First-principles data

Zr3Co3Ge2Si [P-6] was studied in PBEsol, where its net moment equals 0.06 μB/atom.
FeCoB2 [I-4m2] was studied in PBEsol, where its net moment equals 0.38 μB/atom.
RbMnGaF6 [Imma] was studied in r2SCAN, where its net moment equals 0.00 μB/atom.
Within rSCAN, CoPd [Pm-3m] is found to have a net moment of 1.20 μB/atom. Experiment gives CoPd (alloy, Fm-3m) a saturation moment per atom of 1.165 μB (magnetic induction).
BaNi2As4 [Fddd] was studied in PBE, where its net moment equals 0.00 μB/atom.
Within r2SCAN+rVV10, Mn3Ni2Si [Fd-3m] ((001) biaxial strain, ε = +1%) is found to have a net moment of 1.94 μB/atom.
LaNdH6 [R-3m] was studied in PBE, where its net moment equals 0.39 μB/atom.
Within BLYP, Sc7V [P-6m2] is found to have a net moment of 0.21 μB/atom.